| Crystal | Symmetry | Case | Theory | Remark | Result | lab value |
|---|---|---|---|---|---|---|
| Co5Al | P-62m | at 8 GPa | PBEsol+SOC | - | total magnetic moment per atom 1.07 μB per atom | - |
| Cs2LiYI6 (cesium lithium yttrium iodide) | Fm-3m, no. 225 | -1% uniaxial strain along [110] | MACE-MPA-0 (machine-learned potential) | - | strain energy per atom 0.210 meV per atom; σ_uniaxial (tensile > 0) -0.160 GPa | - |
| CoPS | P2_1/c, no. 14 | - | mBEEF | - | strong optical absorption onset E_onset at 10 μm⁻¹ 1.875 eV; R(589 nm) 45.41 %; refractive index at 589 nm 4.888; absorption index k at 589 nm 1.071; refractive index at 193 nm 2.095; absorption index k at 193 nm 2.167 | - |
| intermetallic Sc2RuAu | P4/mmm, no. 123 | - | TASK | - | D(E) averaged from about 0.4 eV below to about 0.4 eV above E_F 0.474 states/eV per atom | - |
| intermetallic Mn3Fe2Pd | P3m1, no. 156 | - | PBEsol+DMFT | not the ground state | long-time d-shell moment in the paramagnet (maximum over sites) 3.680 μB; largest instantaneous d-shell magnetic moment 3.804 μB | - |
| Ti3Fe2Pd | P4/mmm | +1% biaxial strain in the (001) plane | SG4 | - | D(E) averaged from about 0.2 eV below to about 0.2 eV above E_F 0.760 states/eV per atom; strain energy per atom 2.423 meV per atom; average in-plane stress (tensile positive) 2.575 GPa | - |
| intermetallic Nb2Co8NiGa | P3m1, no. 156 | - | SevenNet-0 (machine-learned potential) | without LO-TO splitting | maximum zone-center phonon frequency (no LO-TO splitting) 359 cm-1 | - |
| In2AlN2As | P3m1, no. 156 | - | PET-OMAD-S (machine-learned potential) | - | G_H 24.52 GPa; VRH-averaged elastic modulus E 67.98 GPa; elastic stiffness c11 126.5 GPa; elastic stiffness c12 85.11 GPa; elastic stiffness c13 73.03 GPa; elastic stiffness c33 185.7 GPa | - |
| CClN | R3m, no. 160 | - | r2SCAN+D3(BJ) | - | hole effective mass m_h* harmonically averaged over directions 1.811 m₀; G_H 5.22 GPa; VRH-averaged elastic modulus E 13.38 GPa; elastic stiffness c11 13.84 GPa; elastic stiffness c12 5.33 GPa | - |
| CsFeF6 | R-3 | - | r2SCAN meta-GGA | - | elastic stiffness c44 1.53 GPa; maximum site-projected spin moment 2.510 μB; Hill-averaged Poisson ratio 0.353; polycrystalline longitudinal sound velocity 2.532 km/s; aggregate shear-wave velocity V_S 1.208 km/s; Debye temperature from elastic constants 159.4 K | - |
| MnFe2Si | Pm-3m | - | optPBE-vdW | not the ground state | total magnetic moment per atom 0.75 μB per atom | MnFe2Si (Fm-3m): saturation moment per atom = 0.65 μB (magnetization) |
| Cd4TaNbO9 (cadmium tantalum niobium oxide) | P3c1, no. 158 | - | HSE06 hybrid DFT | - | calculated bandgap 3.86 eV | - |
| intermetallic AgZn5 | Cmmm, no. 65 | -0.75% uniaxial strain along [010] | DFT (PBEsol) | - | calculated bandgap 0.00 eV | - |
| intermetallic PtLi8 | I4/mmm, no. 139 | - | BEEF-vdW | - | ΔH_f -0.20 eV/atom | - |
| intermetallic La4Tl3 | R-3, no. 148 | - | r2SCAN meta-GGA | - | bulk modulus K 38 GPa | - |
| Cs2SnBr4I2 | I4/mmm, no. 139 | - | DFT (PBEsol) | - | elastic stiffness c33 14.50 GPa; elastic stiffness c44 7.66 GPa; Hill-averaged Poisson ratio 0.281; polycrystalline longitudinal sound velocity 1.992 km/s; aggregate shear-wave velocity V_S 1.100 km/s; Debye temperature from elastic constants 108.6 K | - |